Simulation summary

compound, symmetry, system, theory, remark, result, experimental value
TiNbVBi, "I4/mmm, No. 139", (100) plane strained biaxially by +1%, MGGAC, -, electronic DOS in a window of about ±0.2 eV centered on the Fermi energy 0.704 states/eV per atom, -
TiPtPdZn, I-4m2, -, r2SCAN-L, -, electronic DOS in a window of about ±0.2 eV centered on the Fermi energy 0.611 states/eV per atom; average band velocity magnitude at E_F 1.676 10⁵ m/s, -
AgAl7, "P4/mmm, No. 123", -, BEEF-vdW, doubtful, electronic DOS in a window of about ±0.2 eV centered on the Fermi energy 0.383 states/eV per atom, -
molybdenum(III) oxide, "R-3c, No. 167", -, r2SCAN+SOC, -, electronic DOS in a window of about ±0.2 eV centered on the Fermi energy 0.140 states/eV per atom, -
Sr2Cd4AlInSi2, "C2, No. 5", -, LDA, -, electronic DOS in a window of about ±0.2 eV centered on the Fermi energy 0.233 states/eV per atom, -
Mg2CuSi2, "P4/mbm, No. 127", -, HSE06, -, electronic DOS in a window of about ±0.2 eV centered on the Fermi energy 0.342 states/eV per atom, -
HfZrMoRh, "P4mm, No. 99", -, LDA, -, electronic DOS in a window of about ±0.2 eV centered on the Fermi energy 0.817 states/eV per atom; average band velocity magnitude at E_F 3.389 10⁵ m/s, -
HfPdZn4, P6/mmm, -, LDA, -, electronic DOS in a window of about ±0.2 eV centered on the Fermi energy 0.294 states/eV per atom, -
MgGeZn3O5, "Imm2, No. 44", -, SOGGA, -, electronic DOS in a window of about ±0.2 eV centered on the Fermi energy 0.072 states/eV per atom, -
Ti4AuSiC2, "P-6m2, No. 187", -, PBEsol, "doubtful: the average over energy may be far from the value at the Fermi level itself, and can even change the other way", electronic DOS in a window of about ±0.2 eV centered on the Fermi energy 0.585 states/eV per atom, -
MgZr4Ag, "P4/mmm, No. 123", -, BEEF-vdW, -, electronic DOS in a window of about ±0.2 eV centered on the Fermi energy 1.020 states/eV per atom, -
Mn3Ge, I4/mmm, +1% biaxial strain in the (100) plane, LDA, not the ground state, electronic DOS in a window of about ±0.2 eV centered on the Fermi energy 1.104 states/eV per atom; average band velocity magnitude at E_F 2.121 10⁵ m/s; spin polarisation of the electronic states near the Fermi level 9.08 %; largest local spin magnetic moment μ_spin 1.481 μ_B, "unstrained Mn3Ge (D0_22, I4/mmm): ordered moment 1.9 μB (for Mn, 298 K, composition Mn3.4Ge, site II)"
Mo3Ru, Pm-3n, -, LAK, -, electronic DOS in a window of about ±0.2 eV centered on the Fermi energy 1.099 states/eV per atom, -
CaMn2P2, "P-3m1, No. 164", +0.75% [0001] uniaxial strain, TPSS, -, electronic DOS in a window of about ±0.2 eV centered on the Fermi energy 0.610 states/eV per atom; spin polarisation of the electronic states near the Fermi level 18.21 %; largest local spin magnetic moment μ_spin 2.136 μ_B, "unstrained CaMn2P2 (P-3m1): ordered moment 4.2 μB (single crystal, for Mn, 6 K, single-crystal neutron diffraction)"
B19 TiPt, Pmma, +2.25% shear strain between [100] and [010], r2SCAN, -, electronic DOS in a window of about ±0.2 eV centered on the Fermi energy 0.867 states/eV per atom; average band velocity magnitude at E_F 3.670 10⁵ m/s; total energy per atom referenced to zero strain 1.774 meV atom⁻¹; shear stress σ_s 1.612 GPa, -
Ru3ZnSi2, "P4/mmm, No. 123", -, r2SCAN, -, "electronic DOS in a window of about ±0.2 eV centered on the Fermi energy 0.592 states/eV per atom; orientationally averaged unscreened plasma frequency 6.297 eV; free-carrier plasma energy in the ab plane 7.002 eV; ħω_p,c 4.573 eV; orientationally averaged ρλ figure of merit 8.216 10⁻¹⁶ Ω m²; ab-plane ρ × λ 6.741 10⁻¹⁶ Ω m²", -
CaLaZnIn, F-43m, -, r2SCAN+SOC, -, electronic DOS in a window of about ±0.2 eV centered on the Fermi energy 0.441 states/eV per atom; average band velocity magnitude at E_F 4.730 10⁵ m/s, -
PdGa2S4, C2/m, on the lattice of FeGa2S4, rVV10, -, electronic DOS in a window of about ±0.2 eV centered on the Fermi energy 0.515 states/eV per atom, -
A15 V3Au, Pm-3n, +1.2% biaxial strain in the (001) plane, r2SCAN, "doubtful: the average over energy may be far from the value at the Fermi level itself, and can even change the other way", electronic DOS in a window of about ±0.2 eV centered on the Fermi energy 1.642 states/eV per atom, -
SrMgCu2Ag2, P-3m1, on the lattice of SrMgCu2Zn2, PBEsol, -, electronic DOS in a window of about ±0.2 eV centered on the Fermi energy 0.366 states/eV per atom, -
Au3InSnBi, R3, +1.8% shear strain between [11-20] and [1-100], HISS+SOC, -, electronic DOS in a window of about ±0.2 eV centered on the Fermi energy 0.297 states/eV per atom; total energy per atom referenced to zero strain 0.228 meV atom⁻¹; shear stress σ_s 0.160 GPa, -
A15 Nb3Si, Pm-3n, "+1% uniaxial strain along [110], other dimensions held", WC, -, electronic DOS in a window of about ±0.2 eV centered on the Fermi energy 1.378 states/eV per atom, -
NbV2Al3, C2/m, -, rev-vdW-DF2, -, electronic DOS in a window of about ±0.2 eV centered on the Fermi energy 0.639 states/eV per atom, -
RaNiBr6, "R-3m, No. 166", lattice fixed to that of RaPdBr6, SOGGA, -, electronic DOS in a window of about ±0.2 eV centered on the Fermi energy 0.433 states/eV per atom, -
LaIrGe3, "I4mm, No. 107", -, N12, -, electronic DOS in a window of about ±0.2 eV centered on the Fermi energy 0.329 states/eV per atom, -
Ni2SnSb, P-6m2, -1.2% biaxial strain in the (0001) plane, HSE06, -, electronic DOS in a window of about ±0.2 eV centered on the Fermi energy 0.360 states/eV per atom; average band velocity magnitude at E_F 8.726 10⁵ m/s, -
rhombohedral barium bismuthate, "R-3, No. 148", "under biaxial strain of +2.25% in the (11-20) plane, other dimensions fixed", LDA, -, electronic DOS in a window of about ±0.2 eV centered on the Fermi energy 0.087 states/eV per atom; ⟨σ_∥⟩ (tension positive) 5.020 GPa, -
Ti4AgAl3, "Pmmm, No. 47", -, TPSS, -, electronic DOS in a window of about ±0.2 eV centered on the Fermi energy 0.990 states/eV per atom, -
CoAlSi, "P2_1/m, No. 11", at 9 GPa, HSE06, -, electronic DOS in a window of about ±0.2 eV centered on the Fermi energy 0.344 states/eV per atom, -
Y2Ta2GeSi, "P4mm, No. 99", -, PBEsol, -, electronic DOS in a window of about ±0.2 eV centered on the Fermi energy 0.985 states/eV per atom; elastic stiffness c11 143.3 GPa; elastic stiffness c12 144.3 GPa; elastic stiffness c13 68.26 GPa; elastic stiffness c33 199.5 GPa; elastic stiffness c44 66.98 GPa, -
In4PSb3, "R3m, No. 160", lattice fixed to that of Ga4PSb3, PBEsol, -, electronic DOS in a window of about ±0.2 eV centered on the Fermi energy 0.039 states/eV per atom, -
B2 TiCo, "Pm-3m, No. 221", -, PBEsol, -, electronic DOS in a window of about ±0.2 eV centered on the Fermi energy 1.056 states/eV per atom; average band velocity magnitude at E_F 3.200 10⁵ m/s; spin polarisation of the electronic states near the Fermi level 19.19 %; largest local spin magnetic moment μ_spin 0.826 μ_B, -